{"compound": "LiKSi2O5", "space_group": "P21", "method": "r2SCAN+rVV10, averaged at 300 K", "average effective mass of holes [mₑ]": 16.60}
{"compound": "orthorhombic CrGdO3", "method": "r2SCAN+U+rVV10, without spin-orbit coupling, averaged at 300 K, over all directions", "average effective mass of holes [mₑ]": 3.98}
{"compound": "Mg2Ge3O8", "space_group": "C2/m", "method": "r2SCAN, averaged at 300 K, over all directions", "average effective mass of holes [mₑ]": 4.47}
{"compound": "CdGeN2", "space_group": "Pna21", "method": "r2SCAN, averaged at 300 K, over all directions", "average effective mass of holes [mₑ]": 1.50}
{"compound": "CdZrAs2O8", "space_group": "I-4m2", "method": "r2SCAN+rVV10, averaged at 300 K", "average effective mass of holes [mₑ]": 1.20}
{"compound": "Bi2O2Se", "space_group": "I4/mmm", "method": "r2SCAN, averaged at 300 K, over all directions", "average effective mass of holes [mₑ]": 0.68, "measured": "hole mass = 2.41 m_e (single crystal, longitudinal, ARPES)"}
{"compound": "ZrSnO4", "space_group": "P2/c", "method": "r2SCAN+rVV10, averaged at 300 K", "average effective mass of holes [mₑ]": 2.82}
{"compound": "Zn2CdO3", "space_group": "Cmc21", "method": "r2SCAN, averaged at 300 K, over all directions", "average effective mass of holes [mₑ]": 1.77}